Calculated properties

Task: estimate the DFT (PBEsol) result for AgZn2GaSe4 (space group No. 121) (uniaxial strain ε = -1.2% along [110]).
Answer: volume 23.2 Å³/atom

Task: estimate the DFT (PBEsol) result for Mn2Al2Ge (space group P-3m1).
Answer: formation energy -0.16 eV/atom

Task: estimate the PBEsol+SOC result for TiNbMoCo (space group No. 216).
Answer: density of states within about 0.2 eV of the Fermi level 0.624 states/eV per atom, largest spin moment on one atom 0.319 μB and largest orbital moment on one atom, in size 0.019 μB

Q: What does optB88-vdW give for CdAgRhH6 (space group No. 216)?
A: The mean electron effective mass is 0.64 m_e.

Task: estimate the r2SCAN+D3(BJ)-ATM result for RbK2TaSe4 (space group No. 121).
Answer: volume 36.6 Å³/atom

Task: estimate the r2SCAN+rVV10 result for Sn3TaSe6Te2 (space group No. 10).
Answer: volume 27.3 Å³/atom

Task: estimate the DFT (PBEsol) result for SnGe2Si5 (space group No. 111) (uniaxial strain ε = +2% along [001]).
Answer: volume 22.4 Å³/atom

In experiments on unstrained Cu2ZnGeS4 (I-4), the band gap is 2.25 eV (single crystal, spectroscopic ellipsometry at room temperature).
Task: estimate the r2SCAN meta-GGA result for kesterite Cu2ZnGeS4 (space group I-4) (+3% biaxial strain in the (110) plane, other dimensions held).
Answer: calculated band gap 0.77 eV

Task: estimate the r2SCAN+rVV10 result for SnPtS4 (space group No. 164) (pressurized to 2 GPa).
Answer: calculated band gap 0.87 eV

Task: estimate the vdW-DF2 result for WMoPt2Al4 (space group No. 47).
Answer: calculated band gap 0.00 eV

Q: What does PET-OMAD-S (machine-learned potential) give for In6N4PAs (space group No. 156) (remark: without LO-TO splitting)?
A: The highest zone-center phonon frequency is 533 cm-1.

Q: What does MACE-MPA-0 (machine-learned potential) give for SrIn2O4 (space group C2)?
A: The formation energy is -2.01 eV/atom.

Q: What does HISS give for MgRhZn (space group No. 107)?
A: The calculated band gap is 0.00 eV.

Task: estimate the DFT (PBEsol) result for CsLiZnO2 (space group No. 119).
Answer: lowest optical phonon at the zone centre (negative if imaginary) 47.09 cm⁻¹, mean electronic relative permittivity 3.967, long-wavelength refractive index (mean over directions) 1.992 and birefringence (extraordinary less ordinary index) -0.042

Task: estimate the DFT (PBEsol) result for MgAl2Te4 (space group No. 125).
Answer: formation energy -0.42 eV/atom

Task: estimate the DFT (PBEsol) result for BaSrPBr (space group No. 160).
Answer: formation energy -1.62 eV/atom